Calculated properties

According to PET-OMat-S (machine-learned potential), Cd(In) (site 2 of 7) in In₇P₆As (space group R3m) (substitution level 1/21) has an energy of substitution of 0.74 eV.
According to HSE06, Sn₂Ag₂Ba (space group Fmmm) has a volume of 27.2 Å3/atom. In the lab, Sn2Ag2Ba (I4/mmm) shows a volume of 26.26 Å³/atom (diffraction).